At the Stillinger-Weber (force field) level, ordered Cd0.6Hg0.4Te (Imm2, no. 44) shows a volume per atom of 33.9 Å3/atom.
At the PET-OMAD-S (machine-learned potential) level, VWPd4 (P4/mmm, no. 123) shows a volume per atom of 14.4 Å3/atom.
According to r2SCAN, In3AlGa2Sb6 (P31m, no. 157) has a volume per atom of 32.1 Å3/atom.
According to PBEsol, TaVW4 (P4/mmm) has a volume per atom of 15.5 Å3/atom.
At the rev-vdW-DF2 level, WSeS (Cm, no. 8) shows a volume per atom of 19.4 Å3/atom.
According to PBEsol, BaCuZn2 (R-3m) has a volume per atom of 22.6 Å3/atom.
According to r2SCAN, Zn6S5Se (P31m) has a volume per atom of 20.1 Å3/atom.
At the MACE-MPA-0 (machine-learned potential) level, CuAg2InTiSe4 (P-42m) shows a volume per atom of 28.0 Å3/atom.
According to PET-OMAD-S (machine-learned potential), Zn2SiGeP4 (Pm) has a volume per atom of 19.4 Å3/atom.
At the PET-MAD-S 1.6 (machine-learned potential) level, Ti6PtTe2 (P-62m, no. 189) shows a volume per atom of 18.1 Å3/atom.
According to r2SCAN, ordered ZnSe0.2Te0.8 (Cm, no. 8) has a volume per atom of 27.3 Å3/atom.
At the PBEsol level, Ni4Cu (I4/m, no. 87) shows a volume per atom of 10.5 Å3/atom.
At the PBEsol level, Au3Ag2In2 (C2/m, no. 12) shows a volume per atom of 18.7 Å3/atom.
At the r2SCAN level, Cu3Sn (P6_3/mmc, no. 194) shows a volume per atom of 14.1 Å3/atom. When Cu3Sn (Cmcm) is measured, the volume is 14.28 Å³/atom (293 K, diffraction).
At the r2SCAN+D4 level, LiBa2AlS4 (P2_1/m, no. 11) shows a volume per atom of 24.7 Å3/atom.
According to r2SCAN+SOC, Ta2NbRu (Fm-3m, no. 225) has a volume per atom of 16.6 Å3/atom.